Computed values

formula & symmetry & case & experiment & method & remark & result \\
\hline
GeZr$_{2}$TiO$_{8}$ & Pmm2, #25 & on the lattice of HfZr2TiO8 & - & DFT (PBE) & doubtful & hole mass (harmonic mean over directions) 1.598 m_e \\
cadmium hafnium zirconium oxide (Cd$_{2}$HfZrO$_{6}$) & P4/mmm, #123 & - & - & DFT (PBEsol) & doubtful: it includes the strain energy of another functional's geometry & formation energy -2.25 eV per atom \\
Na2SrSiS4 & P-421m & - & - & DFT (PBEsol) & - & formation energy -1.22 eV per atom \\
Sr2TaSnO6 & P4/mmm & at 2.5 GPa & - & PET-OMat-S (machine-learned potential) & - & volume 13.8 Å³ per atom \\
rhombohedral Sb & - & -2% biaxial strain in the (0001) plane & - & DFT (PBEsol) & - & energy relative to the unstrained cell 6.494 meV/atom; mean in-plane stress, positive in tension -1.696 GPa \\
CaCd2P2 & P-3m1 & at 6 GPa & CaCd2P2 (P-3m1) at ambient pressure: volume 22.28 Å³/atom (diffraction) & PET-OMat-S (machine-learned potential) & - & volume 20.8 Å³ per atom \\
barium vanadium iridium oxide (Ba$_{3}$V$_{2}$IrO$_{9}$) & P6$_{3}$/mmc, #194 & - & - & PBE+U & - & computed gap between filled and empty bands at the mesh's k-points, which can be wider than the band gap (0 if under 0.1 eV) 0.00 eV \\
La2CoO4 & Cmce & started as Cmc21 & volume 13.50 Å³/atom (diffraction) & DFT (PBEsol) & - & volume 12.9 Å³ per atom \\
lithium tantalum niobium oxide (Li$_{2}$TaNbO$_{6}$) & R$\bar{3}$, #148 & - & - & PW91 & doubtful: it includes the strain energy of another functional's geometry & formation energy -2.73 eV per atom \\
intermetallic Pd$_{3}$Ag$_{3}$Sn$_{2}$ & P4mm, #99 & at 10 GPa & - & PET-OMAD-S (machine-learned potential) & - & volume 15.9 Å³ per atom \\
NbMo & Cmmm & - & - & DFT-LDA & - & volume 16.1 Å³ per atom \\
In2GaAl4N7 & Imm2 & - & - & DFT (PBE) & - & mean electron effective mass 0.20 electron masses \\